[DFT-r2SCAN] marcasite-type osmium diphosphide [Pnnm, No. 58]: volume = 14.8 Å³/atom; vs experiment: volume = 14.64 Å³/atom (diffraction)
[DFT-r2SCAN] Gd2IrOs3 [P63/mmc, No. 194]: volume = 18.1 Å³/atom
[DFT-HSE06] AuNa2RbS2 [C2/m, No. 12]: volume = 27.7 Å³/atom
[r²SCAN+U] F4MnOSr [Imma, No. 74]: volume = 13.1 Å³/atom
[DFT-r2SCAN] HfAuSi [Pnma]: volume = 17.0 Å³/atom
[DFT-HSE06] Ca3Ti2O7 [I4/mmm]: volume = 11.9 Å³/atom
[DFT (LDA)] Be2Ru3Y [P6/mmm, No. 191]: volume = 13.8 Å³/atom
[DFT-r2SCAN] OsW [P4/mmm, No. 123]: volume = 15.0 Å³/atom
[DFT-r2SCAN] Cs2O6PoU [Fm-3m, No. 225]: volume = 17.0 Å³/atom
[r²SCAN+rVV10] Rb4BiSbCl12 [R-3]: volume = 29.6 Å³/atom
[r²SCAN+rVV10] GdNaSr2Te4 [I-4m2, No. 119]: volume = 34.0 Å³/atom
[r²SCAN+rVV10] BiMgNa [P4/nmm, No. 129]: volume = 28.3 Å³/atom